Computed values

r2SCAN run on CdScAsSe (R3m, no. 160) finished: volume = 29 Å3/atom
r²SCAN+D3(BJ) run on ZrPt2S3Se3 (P3m1) finished: volume = 21 Å3/atom
PET-MAD-S 1.6 (machine-learned potential) run on ordered HgS0.8Te0.2 (R3m, no. 160) finished: volume = 28 Å3/atom
optB88-vdW run on zinc aluminate spinel (Fd-3m, no. 227), -3% biaxial strain in the (110) plane finished: volume = 9 Å3/atom; vs experiment: unstrained ZnAl2O4 (Fd-3m): volume 9.44 Å³/atom (diffraction)